Simulation summary

With PET-OMat-S (machine-learned potential), we obtain for a neutral I vacancy in RuPd4AlI2 [I4/mmm] (32-atom cell, from the pure elements) (remark: doubtful: it includes the strain energy of another functional's geometry) an energy of formation of 1.21 eV.
Calculations on a 2D form of InGaSe2 [P-3m1] (2-layer-thick film) with LDA yield a VBM depth below vacuum of 5.55 eV.
With PET-MAD-S 1.6 (machine-learned potential), we obtain for the neutral Pb vacancy in galena (PbS) [Fm-3m] (supercell of 32 atoms, under lead-rich conditions) an energy of formation of 2.12 eV.
With LDA, we obtain for β-InSe [P6_3/mmc] a calculated bandgap of 0.15 eV. Experiment gives it a band gap of 1.34 eV (as the energy of the lowest free exciton, at 17 K, by optical absorption, on a single crystal).
Calculations on TiPdSi2(010) [Pmn2_1] (film 11.4 angstroms in thickness) with PBE yield a workfunction of 4.54 eV.
With LDA, we obtain for a 2D form of WSe2 (remark: doubtful) a workfunction of 5.14 eV.
With r2SCAN, we obtain for a sheet of TiVTe4 (remark: doubtful) a workfunction of 4.89 eV.
With PBEsol, we obtain for TlPbI3 [Cmcm] an electron effective mass m* of 0.32 m_e.
Calculations on a neutral N interstitial in Ag [Fm-3m] (27-atom cell, μi = μi(pure element)) with PBE+D4 (remark: doubtful: it includes the strain energy of another functional's geometry) yield an energy of formation of 2.86 eV.
With HSE06@PBE, we obtain for GeSiO4(110) [I4_1md] (film 4.3 angstroms in thickness) a calculated bandgap of 4.89 eV.
With PW91, we obtain for CdZnSe2(11-20) [P3m1] (film 8.3 angstroms in thickness) a VBM depth below vacuum of 5.86 eV.
With BLYP, we obtain for In4Se3S [Pm-3m] a density of states within about 0.4 eV of the Fermi energy of 0.512 states/eV per atom.
With PBE, we obtain for the (001) surface of ZnSn2O5 [Cmcm] (15.6 Å film) a VBM depth below vacuum of 6.49 eV.
Calculations on β-Ag2Te(010) [P2_1/c] (film 6.8 angstroms in thickness) with SevenNet-l3i5 (machine-learned potential) yield a surface energy γ of 0.12 J/m^2.
Calculations on NbNBr [P3m1] with PBE (remark: doubtful: it includes the strain energy of another functional's geometry) yield a formation energy from the elements of -0.47 eV/atom.
With PBE, we obtain for Ga2Al3As2Sb2P [Cm] an electron effective mass m* of 0.07 m_e.
With PBE+D3(BJ), we obtain for neutral Se on the Te site in Mo2Se3Te [P3m1] (-1.5% biaxial (0001) strain, 24-atom supercell, elemental reference states) an energy of formation of -0.84 eV.
With PBE, we obtain for the (11-20) surface of In2CS [R3m] (7.7 Å film) a surface energy γ of 0.73 J/m^2.
Calculations on a sheet of WMo2S3Se3 [Cm] (1 layer) with PBE+D3(BJ) (remark: doubtful) yield a VBM depth below vacuum of 5.37 eV.
Calculations on orthorhombic MgGeN2(100) [Pna2_1] (film 13.7 angstroms in thickness) with PBEsol+D3(BJ) yield an electron affinity of 3.45 eV.
Calculations on Ni5Pd3Si2Ge6 [Pm] with PBEsol yield a formation energy from the elements of -0.44 eV/atom.
With WC, we obtain for epsilon-FeSi-type NiSi a density of states within about 0.2 eV of the Fermi energy of 0.338 states/eV per atom.
With r2SCAN, we obtain for gamma TiAl a cell volume per atom of 16.1 Å³ per atom.
With HSE06, we obtain for Li2CoTiO4 [C2/m] a calculated energy separation between the highest filled and lowest empty states of 2.367 eV and a maximum spin magnetic moment on a single atom of 0.894 μB.
Calculations on the (11-20) surface of CdZnNF [P3m1] (5.1 Å film) with PBEsol yield an electron affinity of 4.80 eV.
With PBE, we obtain for an As atom occupying a Sn lattice site (next to 3 Ge and 1 Sn) in Sn3Ge2Si [P3m1] (1 of 12 replaced) a substitution energy of 0.40 eV.
With HSE06@PBE, we obtain for the (001) facet of high-temperature clinoenstatite (MgSiO3) (film 9.8 angstroms in thickness) a VBM depth below vacuum of 7.51 eV.
Calculations on MgNi2AgGe2(100) [Pmn2_1] (film 4.0 angstroms in thickness) with PBE yield a density of states within about 0.2 eV of the Fermi energy of 0.638 states/eV per atom.
Calculations on ZrSn2S6 [C2/m] with rev-vdW-DF2 yield a formation energy from the elements of -0.87 eV/atom.
Calculations on the neutral Al vacancy in AlSe [C2/m] (supercell of 36 atoms, under selenium-rich conditions) with r2SCAN+D3(BJ) yield an energy of formation of 1.21 eV.
Calculations on Pt4NiPd3Si8 [Pm] with PBEsol yield a formation energy from the elements of -0.68 eV/atom.
Calculations on InAl2GaSe6 [Cm] with PBE+D3(BJ) yield an average interlayer spacing of 8.341 Å.